{"formula": "NiAs-type CrTe", "expt.": "ordered moment 2.45 μB (NiAs type, for Cr)", "xc": "BLYP", "electronic DOS in a window of about ±0.2 eV centered on the Fermi energy [states/eV per atom]": 0.737, "spin polarisation of the electronic states near the Fermi level [%]": 36.01, "largest atomic spin magnetic moment [μ_B]": 3.208}
{"formula": "Mo₂SSe₂Te", "sg": "No. 6", "case": "[010] axis strained uniaxially by -3%", "xc": "rev-vdW-DF2", "average volume per atom [A^3/atom]": 20.7}
{"formula": "Ga₃Al₂N₅", "sg": "No. 119", "case": "[001] axis strained uniaxially by +1%", "xc": "PBE", "electron effective mass m* [m0]": 0.21}
{"formula": "Zr₃Si₅C₈", "sg": "No. 156", "case": "[0001] axis strained uniaxially by +2%", "xc": "PBE", "average volume per atom [A^3/atom]": 12.8}
{"formula": "Mg₂BeZnTe₄", "sg": "No. 160", "xc": "MACE-MPA-0 (machine-learned potential)", "c44 [GPa]": 14.28, "isotropic Poisson ratio (VRH)": 0.330, "speed of sound (longitudinal, polycrystalline) [km/s]": 4.000, "vt (polycrystal) [km/s]": 2.017, "elastic Debye temperature θD [K]": 216.0}
{"formula": "Pb₂GeSn", "sg": "No. 156", "xc": "LDA", "remark": "doubtful: it includes the strain energy of another functional's geometry", "formation energy from the elements [eV atom⁻¹]": 0.31}
{"formula": "PbGeBr₂I₂", "sg": "No. 166", "case": "using the PbGeCl₂I₂ cell parameters", "xc": "LDA", "calculated bandgap energy [eV]": 0.93}
{"formula": "YSc₂In₂N₅", "sg": "No. 166", "case": "biaxially strained by -0.5% in the (11-20) plane", "xc": "PBEsol", "cell parameter along the c axis [Å]": 39.10, "theoretical density [g cm⁻³]": 6.506, "average nearest-neighbor distance [Å]": 2.284, "minimum first-shell coordination distance d_min of N [Å]": 2.244, "longest N–neighbour distance in the first coordination sphere [Å]": 2.342, "εzz (z normal to the (11-20) plane) [%]": 0.296}
{"formula": "Zn₂SiGeP₄", "sg": "No. 7", "case": "biaxially strained by +2.4% in the (010) plane", "xc": "r2SCAN", "E(ε) − E(0) [meV/atom]": 13.18, "direction-averaged in-plane stress σip (positive for tension) [GPa]": 4.392}
{"formula": "Ge₉Si", "sg": "No. 160", "case": "[1-100]–[0001] shear strain: +1.5%", "xc": "PBEsol", "E(ε) − E(0) [meV/atom]": 0.719, "shear stress component [GPa]": 0.625}
{"formula": "AlN", "expt.": "formation enthalpy -318 kJ/mol (298 K, Kubaschewski thermochemical tables)", "xc": "PET-OMat-S (machine-learned potential)", "formation energy from the elements [eV atom⁻¹]": -1.47}
{"formula": "PtCo₃GeSi₃", "sg": "No. 6", "case": "biaxially strained by -1.2% in the (001) plane", "xc": "PBE", "cell parameter a [Å]": 5.234, "b [Å]": 3.217, "cell parameter along the c axis [Å]": 6.095, "theoretical density [g cm⁻³]": 8.554, "average nearest-neighbor distance [Å]": 2.309, "minimum first-shell coordination distance d_min of Ge [Å]": 2.349}
{"formula": "Au₃Zn", "sg": "No. 221", "xc": "LDA", "c44 [GPa]": 50.47, "isotropic Poisson ratio (VRH)": 0.425, "speed of sound (longitudinal, polycrystalline) [km/s]": 3.558, "vt (polycrystal) [km/s]": 1.285, "elastic Debye temperature θD [K]": 172.5}
{"formula": "ilmenite-type LiTaO₃", "expt.": "LiTaO3 (R3c): smallest direct gap 4.9 eV (298 K)", "xc": "HSE06@PBE", "calculated Eg^dir [eV]": 6.339}
{"formula": "InAuB2C2", "sg": "P-3m1", "xc": "PBE", "electronic DOS in a window of about ±0.2 eV centered on the Fermi energy [states/eV per atom]": 0.361}
{"formula": "Rb₂Li₂TeSe₃", "sg": "No. 156", "case": "pressure: 0.5 GPa", "xc": "HSE06@PBE", "calculated bandgap energy [eV]": 1.42}
{"formula": "Nb₆BiSb", "sg": "No. 200", "case": "biaxially strained by -1% in the (001) plane", "xc": "PBEsol", "E(ε) − E(0) [meV/atom]": 4.472, "direction-averaged in-plane stress σip (positive for tension) [GPa]": -3.840}
{"formula": "Ca₂TiSnO₆", "sg": "No. 38", "xc": "PBE", "remark": "doubtful", "harmonic average of the effective mass of holes over crystal directions [m0]": 1.584}
{"formula": "W₄S₇Se", "sg": "No. 156", "case": "pressure: 2 GPa", "xc": "PBE+D3(BJ)", "calculated bandgap energy [eV]": 0.64}
{"formula": "orthorhombic tridymite (SiO₂)", "sg": "No. 20", "expt.": "SiO2 (phase not stated): formation enthalpy -910.7 kJ/mol, or -3.146 eV/atom (298 K)", "xc": "PBEsol", "formation energy from the elements [eV atom⁻¹]": -2.88}
{"formula": "rutile TiO₂", "case": "[100] axis strained uniaxially by +1%", "xc": "PBEsol", "E(ε) − E(0) [meV/atom]": 0.368, "tension-positive uniaxial stress [GPa]": 1.334}
{"formula": "PtPdF8", "sg": "C2", "case": "+1% uniaxial strain along [100], other dimensions held", "xc": "PBE", "calculated bandgap energy [eV]": 0.64}
{"formula": "W₅MoN₆", "sg": "No. 25", "case": "[010]–[001] shear strain: +1.5%", "xc": "PBE", "electronic DOS in a window of about ±0.4 eV centered on the Fermi energy [states/eV per atom]": 0.491, "E(ε) − E(0) [meV/atom]": 0.567, "shear stress component [GPa]": 1.214}
{"formula": "ZrTiSe₄", "sg": "No. 11", "xc": "HSE06", "calculated bandgap energy [eV]": 0.91}
{"formula": "W₂S₃Se", "sg": "No. 8", "case": "[010] axis strained uniaxially by -1%", "xc": "GFN1-xTB (tight binding)", "E(ε) − E(0) [meV/atom]": 1.056, "tension-positive uniaxial stress [GPa]": -1.991}
{"formula": "CrTaO₄", "sg": "No. 109", "case": "biaxially strained by +2% in the (001) plane", "xc": "SevenNet-0 (machine-learned potential)", "E(ε) − E(0) [meV/atom]": 8.499, "direction-averaged in-plane stress σip (positive for tension) [GPa]": 5.873}
{"formula": "HfZrTi₂O₈", "sg": "No. 82", "xc": "PBE", "formation energy from the elements [eV atom⁻¹]": -3.25}
{"formula": "Ag₃NaCl₂Br₂", "sg": "No. 166", "case": "pressure: 1 GPa", "xc": "PBE", "cell parameter a [Å]": 4.045, "cell parameter along the c axis [Å]": 39.15, "theoretical density [g cm⁻³]": 5.184, "average nearest-neighbor distance [Å]": 2.837, "average distance from the Na site to its 6 nearest neighbors [Å]": 2.821}
{"formula": "Ti3Se5S", "case": "sheet, +1% biaxial strain in its plane", "xc": "revPBE", "electronic DOS in a window of about ±0.2 eV centered on the Fermi energy [states/eV per atom]": 0.216}
{"formula": "GeSi₂N₄", "sg": "No. 6", "case": "[010] axis strained uniaxially by -2%", "xc": "PBE", "calculated bandgap energy [eV]": 3.94}
{"formula": "BiTaTe₄", "sg": "No. 187", "xc": "PBE+D3(BJ)", "average volume per atom [A^3/atom]": 28.1}
{"formula": "Tl₂MoO₆", "sg": "No. 162", "xc": "vdW-DF-C09", "average volume per atom [A^3/atom]": 13.0}